Within GGA-PBE, AlN is found to have a ΔEf of -1.39 eV per atom. In the lab, AlN (P63mc) shows a formation enthalpy of -318 kJ/mol (hexagonal, 298.15 K). Within GW (G₀W₀@LDA), Rb2PdC2 (space group P-3m1) is found to have a computed band gap Eg of 2.15 eV. In the lab, it shows an optical gap of 2.77 eV (at the absorption edge's inflection point, at an unstated temperature, by diffuse reflectance, on a powder). Within GGA-PBE, ordered Cd₀.₅Zn₀.₅S₀.₅Se₀.₅ (space group R3m) (on the lattice of HgZnSSe) is found to have a G_Hill of 21.41 GPa, an E_VRH of 56.36 GPa, an elastic tensor component C11 of 83.90 GPa, an elastic tensor component C12 of 36.02 GPa and an elastic tensor component C13 of 31.42 GPa. BaH₂ (space group Fm-3m) was studied in GGA-PBE, where its static εr equals 11.1. Rb4SeS4 (space group P-43m) (+1.5% shear strain between [110] and [001]) was studied in GGA-PBE, where its mean nearest-neighbour distance equals 2.834 Å, its smallest first-neighbour distance of selenium equals 2.427 Å and its longest Se–X distance (X = first-shell neighbor) equals 2.437 Å. LaTaO4 (space group P2/c) (+1% uniaxial strain along [001]) was studied in WC, where its computed band gap Eg equals 3.82 eV. CrN (space group I4/mmm) was studied in PET-OMat-S (machine-learned potential), where its V/N equals 8.8 A^3/atom. In the lab, CrN (Fm-3m) shows a volume of 8.92 Å³/atom (diffraction). K₃P (space group P6₃/mmc) was studied in GGA-PBEsol, where its computed minimum direct band gap equals 0.279 eV. Within PET-OMat-S+D3(BJ) (machine-learned potential), K2TaNbS6 (space group R3m) (at 4 GPa) is found to have a V/N of 21.8 A^3/atom. YCo3B2 (space group P6/mmm) was studied in WC, where its electronic density of states near the Fermi level (within about 0.2 eV) equals 0.550 states/eV per atom. Within GGA-PBEsol, ordered Hg₀.₅Cd₀.₅S₀.₅Se₀.₅ (space group R3m) is found to have a density ρ of 6.555 g/cm^3, a mean nearest-neighbour distance of 2.570 Å, a unit cell dimension a of 4.234 Å, a unit cell dimension c of 20.75 Å and a mean distance between the mercury site and the 4 closest atoms of 2.612 Å. CoAu₂O₄ (space group Pnma) was studied in PBE+U, where its V/N equals 13.8 A^3/atom. Within optB86b-vdW, ordered CdSe₀.₅Te₀.₅ (space group P-6m2) is found to have a V/N of 25.9 A^3/atom. InBSb₂ (space group R3m) was studied in r2SCAN+D3(BJ) (remark: doubtful: it includes the strain energy of another functional's geometry), where its ΔEf equals 0.38 eV per atom. Within GGA-PBEsol, ordered Mg₀.₅Cd₀.₅Ge₀.₅Si₀.₅O₃ (space group R3) (+3% biaxial strain in the (0001) plane) is found to have a V/N of 10.5 A^3/atom. GaBNSb (space group R3m) was studied in GGA-PBEsol, where its V/N equals 15.0 A^3/atom. Nb₇MoN₈ (space group Pmm2) (+0.8% biaxial strain in the (010) plane) was studied in GGA-PBEsol, where its V/N equals 10.5 A^3/atom. TaNiSi (space group F-43m) was studied in optB88-vdW, where its bulk modulus equals 185 GPa. α-cristobalite SiO₂ was studied in Vashishta (force field), where its V/N equals 13.5 A^3/atom. Experiment gives it a volume of 14.36 Å³/atom (301 K, diffraction). CaH12O6Br2 (space group P321) (+1% uniaxial strain along [0001]) was studied in HSE06@PBE, where its computed band gap Eg equals 5.52 eV. ScPb2BiO6 (space group Fm-3m) (on the lattice of ScPb2TaO6) was studied in HSE, where its computed band gap Eg equals 3.71 eV. Within GW (G₀W₀@PBE), MgCdZnO₃ (space group P-3m1) is found to have a computed band gap Eg of 2.25 eV. Within MACE-MPA-0 (machine-learned potential), MgGe₂TeO₆ (space group Fm-3m) is found to have a ΔEf of -1.28 eV per atom. Within PET-OMAD-S+D3(BJ) (machine-learned potential), ordered Cd₀.₅Zn₀.₅Se (space group R3m) (-1% biaxial strain in the (0001) plane) is found to have a strain-induced change in total energy of 1.521 meV per atom and a mean biaxial stress (tension positive) of -1.010 GPa. Within GGA-PBE, AlSb (-1% uniaxial strain along [111]) is found to have a strain-induced change in total energy of 0.855 meV per atom and an applied uniaxial stress (σ > 0 for tension) of -0.883 GPa. Within MACE-MPA-0 (machine-learned potential), GeInSbS₄ (space group I-4m2) is found to have a ΔEf of -0.23 eV per atom. ordered Hf₀.₂₅Zr₀.₇₅O₂ (space group P-42m) was studied in GGA-PBE (remark: doubtful: it includes the strain energy of another functional's geometry), where its ΔEf equals -3.41 eV per atom. Within LAK, LiMnPO4 (space group P-42c) (remark: doubtful: it includes the strain energy of another functional's geometry) is found to have a ΔEf of -2.51 eV per atom. Within rigid-ion Morse (force field), cubic SrTiO₃ (+1% biaxial strain in the (111) plane) is found to have a strain-induced change in total energy of 2.783 meV per atom and a mean biaxial stress (tension positive) of 3.630 GPa. Within PET-OMAD-S (machine-learned potential), Ta₅C₃Si₂ (space group C2/m) (at 3 GPa) is found to have a V/N of 12.8 A^3/atom. Within GGA-PBE, HfSiGe2 (space group R3m) is found to have a V/N of 25.3 A^3/atom. NaAuH2O2 (space group Pm) was studied in GGA-PBE (remark: doubtful: it includes the strain energy of another functional's geometry), where its ΔEf equals -0.64 eV per atom.